{"compound": "BaYb2NiO5", "space_group": "Immm, no. 71", "system": "+0.75% uniaxial strain along [001]", "method": "DFT-PBEsol", "remark": "doubtful", "atomic volume [Å3/atom]": 13, "experiment": "unstrained BaYb2NiO5 (Immm): volume 13.11 Å³/atom (diffraction)"}